Measurements on unstrained K2CdSnS4 (monoclinic) find a band gap of 2.2 eV. We ran BLYP on K2CdSnS4 [I-42m] (+1% biaxial strain in the (110) plane) and found that its calculated band gap is 2.2 eV.
When tetragonal Pd2PtZn [P4/mmm] is calculated with HSE, the calculated band gap is 0.0 eV.
When rhombohedral AlC2KO6 [R-3] is calculated with HSE, the calculated band gap is 6.8 eV.
Measurements on unstrained Si3N4 (Fd-3m) find a band gap of 4.85 eV (powder, soft X-ray emission and absorption). When γ-Si3N4 [Fd-3m] (+4.5% uniaxial strain along [111], other dimensions held) is calculated with vdW-DF-C09, the calculated band gap is 2.9 eV.
In the lab, unstrained CaSnO3 (R-3) shows a band gap of 4.4 eV (powder, optical absorption). We ran DD-RSH-CAM on ilmenite-type calcium stannate (biaxial ε_∥ = -1%, (0001) plane) and found that its calculated band gap is 6.6 eV.
When monoclinic InSbTe3 [P2_1/m] is calculated with GGA-PBEsol (remark: doubtful: the gap is so narrow that the bands may be crossed or inverted), the calculated band gap is 0.0 eV.
We ran evGW0@r2SCAN on cubic RuTeTi [F-43m] (constrained to the ZrRuTe lattice) and found that its calculated band gap is 0.6 eV.
When triclinic Al4BrClI2Se4 [P1] is calculated with evGW0@PBEsol, the calculated band gap is 3.7 eV.
When tetragonal B2HfNi2 [I4/mmm] is calculated with r2SCAN+rVV10, the calculated band gap is 0.0 eV.
When cubic AlHfIrRu [F-43m] (ε_[111] = +1%, uniaxial) is calculated with HSE, the calculated band gap is 0.6 eV.
Experimentally, PtAl2 (Fm-3m) has a band gap of 0 eV (a metal, no gap). We ran HSE12s on fluorite-type PtAl2 [Fm-3m] and found that its calculated band gap is 0.0 eV.
Experiment gives BiO2 (C2/c) a band gap of 2.0 eV (powder). We ran HISS on monoclinic bismuth dioxide (BiO2) [C2/c] and found that its calculated band gap is 3.2 eV.